{"compound": "Au3 In2 Ni2 Pd2", "space_group": "P-1", "system": "P-1 order with 43% unlike pairs", "method": "DFT (r2SCAN)", "theoretical density [g cm⁻³]": 13.39, "mean distance to the closest neighbouring atom [Å]": 2.680, "cell length a [Å]": 4.588, "b lattice parameter [Å]": 7.549, "unit-cell parameter c [Å]": 9.048}
{"compound": "Ag1 Au2 Ni3 Sb2", "space_group": "Amm2", "method": "OFR2", "remark": "doubtful: it includes the strain energy of another functional's geometry", "heat of formation [eV/atom]": 0.11}
{"compound": "IrCo5", "space_group": "P-62m", "method": "WC", "net magnetization [μB per atom]": 1.37}
{"compound": "barium titanium sulfide", "space_group": "P3m1", "method": "DFT (r2SCAN)", "computed band gap [eV]": 0.91, "measured": "BaTiS3 (quasi-1D hexagonal, P63cm): band gap = 0.28 eV (optical absorption)"}
{"compound": "Ag1 Co1", "space_group": "P4/nmm", "method": "EAM (force field)", "bulk modulus B0 [GPa]": 135}
{"compound": "Mn2Hf2CSi2", "space_group": "I4/mmm", "method": "DFT (LDA)", "net magnetization [μB per atom]": 0.22}
{"compound": "Br6 K1 V2", "space_group": "P-31m", "system": "spins alternating (0001) planes", "method": "SOGGA", "remark": "doubtful: it includes the strain energy of another functional's geometry", "energy difference E − EFM (reference initialized as FM) [meV per V atom]": 1.65}
{"compound": "FePt2Ni6", "space_group": "C2/m", "method": "MACE-MPA-0 (machine-learned potential)", "shear modulus (VRH average) [GPa]": 83.96, "E_Hill [GPa]": 223.0, "Poisson's ratio (Hill)": 0.328, "longitudinal sound speed in the polycrystalline material [km/s]": 5.226, "isotropic aggregate VS [km/s]": 2.643, "Debye temperature from elastic constants [K]": 382.6}